{"formula": "olivine-type Al2BeO4", "xc": "B3LYP", "elastic stiffness c33 [GPa]": 521, "elastic stiffness c44 [GPa]": 144, "elastic stiffness c66 [GPa]": 135}
{"formula": "defect chalcopyrite In2HgSe4", "xc": "BLYP", "cell volume per atom [Å^3/atom]": 33, "experiment": "volume 28.00 Å³/atom (diffraction)"}
{"formula": "FeB-type LaSi", "sg": "Pnma", "xc": "PET-OMat (a learned potential that was trained on PBE), at its own relaxed structure and not DFT's", "formation energy from the elements [eV per atom]": -0.7, "experiment": "formation enthalpy -130 kJ/mol (298 K)"}
{"formula": "Ca3Ga3TaSi2O14", "sg": "P321", "xc": "optB88-vdW", "rigidity modulus μ of the isotropic aggregate [GPa]": 37.1, "isotropic Young's modulus [GPa]": 99.8, "isotropic Poisson's ratio": 0.346, "elastic stiffness c11 [GPa]": 153, "elastic stiffness c12 [GPa]": 75.2, "elastic stiffness c13 [GPa]": 77.5, "experiment": "C11 156.3 GPa (impedance and pulse-echo), C12 83.15 GPa (4.2 K, ultrasonic pulse-echo), C13 77.6 GPa (296 K, at constant electric field)"}
{"formula": "anduoite (RuAs2)", "case": "on the r2SCAN structure", "xc": "evGW0", "calculated VBM–CBM gap [eV]": 0.9, "experiment": "band gap 0.69 eV (powder, temperature-dependent resistivity)"}
{"formula": "SbTeI", "sg": "C2/m", "xc": "optB88-vdW", "formation energy from the elements [eV per atom]": -0.2, "experiment": "formation enthalpy -55.9 kJ/mol (at 298 K, by electromotive force measurements)"}
{"formula": "LuMnO3", "sg": "P63cm", "xc": "HSE06+D3", "rigidity modulus μ of the isotropic aggregate [GPa]": 84.4, "isotropic Young's modulus [GPa]": 220, "isotropic Poisson's ratio": 0.301, "elastic stiffness c11 [GPa]": 251, "elastic stiffness c12 [GPa]": 130, "elastic stiffness c13 [GPa]": 137}
{"formula": "orthorhombic In2Eu3P4", "sg": "Pnnm", "xc": "AM05", "site-resolved spin magnetic moment of Eu [μB]": 6.69}
{"formula": "B1 SrSe", "xc": "BEEF-vdW", "remark": "without LO-TO splitting", "highest optical phonon frequency at Γ [cm^-1]": 124, "experiment": "zone-centre TO phonon 141 cm⁻¹"}
{"formula": "CsGdZnTe3", "sg": "Cmcm", "xc": "RPBE", "cell volume per atom [Å^3/atom]": 41, "experiment": "volume 35.98 Å³/atom (153 K, diffraction)"}
{"formula": "NaCl-type SrTe", "xc": "optB88-vdW", "bulk modulus K [GPa]": 35, "experiment": "bulk modulus 39.5 GPa (powder)"}
{"formula": "cubic BaF2", "sg": "Fm-3m", "xc": "DFT-PBE", "formation energy from the elements [eV per atom]": -3.9, "experiment": "formation enthalpy -1207.1 kJ/mol (298 K)"}
{"formula": "tetragonal Ag2Sc", "sg": "I4/mmm", "xc": "B3LYP", "cell volume per atom [Å^3/atom]": 20}
{"formula": "orthorhombic BiSeI", "sg": "Pnma", "xc": "r²SCAN+D4", "calculated lowest direct bandgap [eV]": 1.88, "experiment": "BiSeI (Pnma): smallest direct gap 1.39 eV (film, room-temperature photoluminescence peak)"}
{"formula": "GdPd", "sg": "Cmcm", "xc": "B3LYP", "cell length a [angstrom]": 3.804, "b [angstrom]": 10.759, "c [angstrom]": 4.687, "experiment": "a = 3.736, b = 10.55, c = 4.548 Å (diffraction, on the paper's own axes)"}
{"formula": "alpha-AlTi3C2", "xc": "DFT-PBEsol", "cell volume per atom [Å^3/atom]": 12}
{"formula": "rutile MnF2", "sg": "P42/mnm", "xc": "r²SCAN+D3", "remark": "D3 may have made this false; in its own antiferromagnetic order", "net magnetic moment μ [μB/atom]": 0.0}
{"formula": "orthorhombic Ca2Ge", "xc": "HSE06+D3", "calculated lowest direct bandgap [eV]": 0.58}
{"formula": "dimorphite (As4S3)", "sg": "Pnma", "xc": "vdW-DF3-opt2", "formation energy from the elements [eV per atom]": -0.1}
{"formula": "cubic Cd4As2Br3", "sg": "Pa-3", "xc": "DFT (r2SCAN)", "E_coh [eV per atom]": 2.20}
{"formula": "MnSn2", "sg": "I4/mcm", "xc": "AM05", "net magnetic moment μ [μB/atom]": 0.7}
{"formula": "beta-Ti3Au", "sg": "Pm-3n", "xc": "DFT (LDA)", "site-resolved spin magnetic moment of Ti [μB]": 0.00}
{"formula": "EuTiO3", "sg": "Pm-3m", "xc": "BLYP", "rigidity modulus μ of the isotropic aggregate [GPa]": 94.4, "isotropic Young's modulus [GPa]": 238, "isotropic Poisson's ratio": 0.262, "elastic stiffness c11 [GPa]": 299, "elastic stiffness c12 [GPa]": 100, "elastic stiffness c13 [GPa]": 100, "experiment": "Young's modulus 280 GPa (from the resonant ultrasound elastic moduli of Li et al.), C11 307.2 GPa (cubic perovskite, single crystal, 288 K, resonant ultrasound spectroscopy), C12 107.1 GPa (at 288 K, by resonant ultrasound spectroscopy, on a single crystal)"}
{"formula": "tetragonal AuHf2", "sg": "I4/mmm", "xc": "hybrid DFT (HSE06)", "cell length a [angstrom]": 3.240, "c [angstrom]": 11.611, "experiment": "a = 3.231, c = 11.606 Å (X-ray powder diffraction)"}
{"formula": "monoclinic Sb2O5", "sg": "C2/c", "xc": "revPBE+D3", "cell volume per atom [Å^3/atom]": 12, "experiment": "volume 11.37 Å³/atom (diffraction)"}
{"formula": "La3Se4", "sg": "I-43d", "xc": "DFT (r2SCAN)", "formation energy from the elements [eV per atom]": -2.3, "experiment": "formation enthalpy -1340 kJ/mol (298 K)"}
{"formula": "orthorhombic SrO2H2", "sg": "Pnma", "xc": "r²SCANh", "cell volume per atom [Å^3/atom]": 12}
{"formula": "diamond (C)", "xc": "DFT-PBE", "rigidity modulus μ of the isotropic aggregate [GPa]": 518, "isotropic Young's modulus [GPa]": 1111, "isotropic Poisson's ratio": 0.0729, "elastic stiffness c11 [GPa]": 1051, "elastic stiffness c12 [GPa]": 125, "elastic stiffness c13 [GPa]": 125, "experiment": "shear modulus 535.7 GPa (diamond), Young's modulus 1000 GPa (diamond, 298 K), Poisson's ratio 0.07 (diamond, CVD), C11 1040 GPa (diamond, single crystal, 298 K), C12 125.2 GPa (diamond)"}
{"formula": "GdFeO3-type ZrBaS3", "xc": "B3LYP", "calculated lowest direct bandgap [eV]": 2.28, "experiment": "band gap 1.83 eV (distorted perovskite, powder, diffuse reflectance and transmittance)"}
{"formula": "cubic perovskite MnKF3", "sg": "Pm-3m", "xc": "DFT (LDA)", "cell volume per atom [Å^3/atom]": 14, "experiment": "volume 14.65 Å³/atom (293 K, diffraction)"}
{"formula": "trigonal Cs3Sb2Cl9", "sg": "P321", "xc": "HSE06+D3", "cell volume per atom [Å^3/atom]": 32, "experiment": "volume 33.68 Å³/atom (diffraction)"}
{"formula": "rhombohedral Sn2Na3ClF6", "sg": "R-3c", "xc": "r²SCANh", "cell length a [angstrom]": 5.714, "c [angstrom]": 43.000, "experiment": "a = 5.741, c = 43.503 Å (296 K, X-ray diffraction)"}